We ran r2SCAN+DMFT at 600 K with U = 9 eV, paramagnetic on MgVO3 in Cmcm (u: 9.0, double counting: following, kelvin: 600) and found that its band gap of the paramagnetic state from DMFT is 1.8 eV, its largest screened local moment along one axis from paramagnetic DMFT is 1.01 μ_B and its largest DMFT instantaneous local moment m_inst along the spin quantisation axis is 1.55 μ_B.
We ran r2SCAN+DMFT at 600 K with a fixed double counting, paramagnetic on Ir6MnRe in P4/mmm and found that its band gap of the paramagnetic state from DMFT is 0.0 eV, its largest DMFT instantaneous local moment m_inst along the spin quantisation axis is 3.38 μ_B and its largest screened local moment along one axis from paramagnetic DMFT is 3.09 μ_B.
We ran PBEsol+DMFT at 600 K with a fixed double counting, paramagnetic on Fe2Ga3Mn in C2/m (double counting: fixed, bands: pbesol, kelvin: 600) and found that its band gap of the paramagnetic state from DMFT is 0.0 eV, its long-lived local magnetic moment (DMFT) is 2.97 μ_B and its largest DMFT instantaneous local moment m_inst along the spin quantisation axis is 3.25 μ_B.
We ran PBEsol+DMFT at 600 K with a fixed double counting, paramagnetic on HfTcV in Imma and found that its band gap of the paramagnetic state from DMFT is 0.0 eV, its effective mass enhancement from dynamical mean-field theory is 1.10, its γ per formula unit (DMFT) is 4.7 mJ/(mol K²), its largest DMFT instantaneous local moment m_inst along the spin quantisation axis is 1.86 μ_B and its largest screened local moment along one axis from paramagnetic DMFT is 0.10 μ_B.
When Co7Mn in Fm-3m is calculated with PBEsol+DMFT at 600 K with a fixed double counting, paramagnetic, the band gap of the paramagnetic state from DMFT is 0.0 eV, the largest DMFT instantaneous local moment m_inst along the spin quantisation axis is 3.17 μ_B and the largest screened local moment along one axis from paramagnetic DMFT is 2.77 μ_B.
When N3ScTi2 in P-3m1 (double counting: following, bands: r2scan, kelvin: 600) is calculated with r2SCAN+DMFT at 600 K, paramagnetic, the band gap of the paramagnetic state from DMFT is 0.0 eV, the effective mass enhancement from dynamical mean-field theory is 1.16, the γ per formula unit (DMFT) is 5.7 mJ/(mol K²), the long-lived local magnetic moment (DMFT) is 0.09 μ_B and the DMFT local moment μ_loc (instantaneous) is 1.394 μ_B.
We ran r2SCAN+DMFT at 600 K with a fixed double counting, paramagnetic on Tc2FeB2 in P4/mbm (double counting: fixed, kelvin: 600) and found that its band gap of the paramagnetic state from DMFT is 0.0 eV.
When V2GeN in P63/mmc (double counting: fixed, bands: r2scan, kelvin: 600) is calculated with r2SCAN+DMFT at 600 K with no U on the anions and a fixed double counting, paramagnetic, the band gap of the paramagnetic state from DMFT is 0.0 eV, the effective mass enhancement from dynamical mean-field theory is 1.28, the γ per formula unit (DMFT) is 12.0 mJ/(mol K²), the largest screened local moment along one axis from paramagnetic DMFT is 0.25 μ_B and the largest DMFT instantaneous local moment m_inst along the spin quantisation axis is 1.82 μ_B. In experiments on V2GeN (P63/mmc), the band gap is 0 eV (metallic, no gap).